According to LDA, the (110) surface plane of tetragonal Au₈Ge (space group I4/mmm, tetragonal) (d_slab = 12.3 Å) (remark: doubtful: it includes the strain energy of another functional's geometry) has a surface energy σ of 1.64 J/m2.
According to r²SCAN, a neutral hafnium vacancy in hexagonal ordered Hf₀.₅Zr₀.₅N (space group P-6m2, hexagonal) (48-atom supercell, elemental reference states) has an E_form of 3.88 eV.
According to GGA-PBEsol, a mercury-for-zinc substitution in hexagonal Zn₂Pt₃Mg₃ (space group P6₃/mcm, hexagonal) (site fraction 1/8) has an energy of substitution of 0.79 eV.
According to BEEF-vdW, cubic RhPS (space group P2₁3, cubic) has a median energy of optical excitations of 3.111 eV.
According to optPBE-vdW, triclinic Ir₄Mo₁₁Ta (space group P1, triclinic) (large pair separation) has a density of states within about 0.4 eV of the Fermi energy of 1.042 states/eV per atom.
According to r²SCAN+D3(BJ), the (100) surface of Na2LiPSe4 (space group I-4) (3.6 Å film) has a valence band maximum below the vacuum level of 5.71 eV.
At the r²SCAN level, an aluminum-for-cadmium substitution in tetragonal Cr₂CdS₄ (space group I4₁/amd, tetragonal) (site fraction 1/4) shows a cell parameter a of 7.232 angstrom, a length of lattice vector c of 10.23 angstrom, an avg. dopant–NN distance (4 neighbors) of 2.297 angstrom and a ΔV/V (per-atom volumes) of -1.641 %.
According to r²SCAN, a boron-for-carbon substitution in monoclinic MnCO₃ (space group P2/c, monoclinic) (site fraction 1/6) (remark: not the ground state) has a net μ_spin per cell of 29 Bohr magnetons and a maximum local spin moment of 4.380 Bohr magnetons.
According to HSE06, As substituting for Te (site 2 of 3) in Pb2SeTe (space group Pm) (1 in 6) has a computed maximum gap around the Fermi energy of 0.718 eV and a computed highest occupied to lowest unoccupied eigenvalue gap of 0.000 eV. When undoped PbSe0.5Te0.5 (alloy, Fm-3m) is measured, the band gap is 0.3 eV (300 K, optical gap).
At the GGA-PBEsol level, a neutral H interstitial in AlB2-type BaGa2 (space group P6/mmm) (24-atom cell, Ba-rich) shows an E_form of -0.42 eV.
At the r²SCAN-L level, a neutral palladium vacancy in monoclinic PdVTi₃Si₃ (space group Pm, monoclinic) (32-atom supercell, elemental reference states) (remark: doubtful: it includes the strain energy of another functional's geometry) shows an E_form of 1.49 eV.
According to HSE06, the (010) surface plane of monoclinic La₆PAs₅ (space group C2/m, monoclinic) (d_slab = 6.5 Å) has a work function φ of 3.51 eV.